monoclinic K3Ta2AsSe11 in Cc was studied in HSE06+D3, where its average volume per atom equals 26 Å³/atom. Experimentally, K3Ta2AsSe11 (Cc) has a volume of 27.78 Å³/atom (diffraction).

Within BEEF-vdW, NaCl-type lithium hydride (remark: without LO-TO splitting) is found to have a highest Γ-point phonon frequency of 550 cm-1. Experimentally, LiH (Fm-3m) has a highest zone-centre phonon of 590.4 cm⁻¹ (zone-centre TO phonon).

Within r2SCAN+rVV10, corrected for spin-orbit coupling, monoclinic Pb2Nb2O3(SeO3)4 in C2/c is found to have an enthalpy of formation of -1.6 eV atom⁻¹.

Within PBE+D3, Co2VGa in Fm-3m is found to have an average volume per atom of 12 Å³/atom. As measured, Co2VGa (Fm-3m) has a volume of 12.08 Å³/atom (diffraction).

tetragonal CuAs2O4 (copper(II) metaarsenite) in P4_2/mbc was studied in DFT (LDA) (remark: the highest polar mode's), where its ω_TO(Γ) equals 734 cm-1.

B11 TiAg in P4/nmm was studied in DFT-PBEsol, where its lattice parameter a equals 2.874 Å and its unit-cell parameter c equals 8.045 Å. In experiments on it, a = 2.903 Å.

MgAgAs-type ErPdSb was studied in r2SCAN+rVV10, where its G_iso equals 51.7 GPa, its effective isotropic Young modulus Y equals 133 GPa, its isotropic Poisson ratio ν equals 0.288, its elastic stiffness constant C11 equals 166 GPa, its elastic stiffness constant C12 equals 73.6 GPa and its elastic stiffness constant C13 equals 73.6 GPa. In the lab, ErPdSb (F-43m) shows a Young's modulus of 123 GPa (half-Heusler, polycrystal, spark plasma sintered, PEM).

Cr3Si-type trimolybdenum silicide was studied in r2SCAN+D3, where its average volume per atom equals 14 Å³/atom. Experimentally, it has a volume of 14.58 Å³/atom (diffraction).

Within G0W0 from r2SCAN, orthorhombic BaHgSe2 in Pmc2_1 (cell and ions relaxed in r2SCAN+rVV10) is found to have a calculated minimum direct band gap of 1.98 eV. As measured, BaHgSe2 (Pmc21) has a band gap of 1.56 eV (optical diffuse reflectance spectroscopy).

L12 PdCu3 was studied in r2SCAN+rVV10, where its enthalpy of formation equals -0.1 eV atom⁻¹.

α-zirconium in P6_3/mmc was studied in MS2, where its average volume per atom equals 23 Å³/atom. Experiment gives it a volume of 23.28 Å³/atom (diffraction).

epsilon-cobalt monosilicide was studied in OFR2, where its average volume per atom equals 11 Å³/atom.